Computed values

[DFT (r2SCAN)] ZnWN2 (0001) in P6_3/mmc: ionization potential = 4.38 eV
[r2SCAN+rVV10] KTl2LaS3 (001) in P2_1/m: ionization potential = 4.98 eV
[r2SCAN+rVV10] TlBi2SbTe2I6 in C2, (001) surface: ionization potential = 5.67 eV
[DFT (r2SCAN)] Zn4B6O13 in I-43m, (110) surface: ionization potential = 6.17 eV
[DFT (r2SCAN)] RuSb2O6 (211) in P4_2/mnm: ionization potential = 5.42 eV
[DFT (r2SCAN)] Ge13Se3 in Pmma, (001) surface: ionization potential = 4.58 eV
[r2SCAN+rVV10] CsFeAlH6 (10-10) in P-3m1, spin-unpolarized: ionization potential = 3.13 eV
[DFT (r2SCAN)] cadmium germanium phosphide chalcopyrite (110): ionization potential = 5.60 eV
[DFT (r2SCAN)] Zn3MoN4 (010) in Pmn2_1: ionization potential = 5.54 eV
[r2SCAN+rVV10] Ag2Mg5Cd3I18 (001) in C2: ionization potential = 6.38 eV
[DFT (r2SCAN)] MgPtO3 (0001) in R-3: ionization potential = 5.85 eV
[DFT (r2SCAN)] scandium(III) sulfide (10-10) in P6_3/m: ionization potential = 5.80 eV
[r2SCAN+rVV10] GaAl2Sb3 (010) in Cc: ionization potential = 4.98 eV
[DFT (r2SCAN)] ScSbO4 (100) in I4_1md: ionization potential = 7.63 eV
[DFT (r2SCAN)] Ba3Sc4O9 (01-12) in R-3: ionization potential = 4.30 eV
[DFT (r2SCAN)] Tl2Sr2O5 (130) in Cmc2_1: ionization potential = 4.50 eV
[r2SCAN+rVV10] CuAl3P2Se2 (001) in P-4m2: ionization potential = 6.14 eV
[DFT (r2SCAN)] MoB2O6 (100) in C2: ionization potential = 8.60 eV
[DFT (r2SCAN)] Li2BaMo2O8 (100) in C2/c: ionization potential = 7.32 eV
[DFT (r2SCAN)] HgS2 (100) in C2/c: ionization potential = 5.48 eV
[DFT (r2SCAN)] SrFe2OS2 (101) in Pmmn: ionization potential = 3.67 eV
[DFT (r2SCAN)] LuCu6Ta7O22 in C2, (100) surface: ionization potential = 5.51 eV
[r2SCAN+rVV10] NaTlGa2Te3 in C2/m, (10-1) surface: ionization potential = 4.66 eV
[r2SCAN+D4] orthorhombic germanium monosulfide (100) in Pnma: ionization potential = 5.05 eV [experiment: GeS (orthorhombic (GeS-type, Pnma)): ionisation energy 5.7 eV (photoemission)]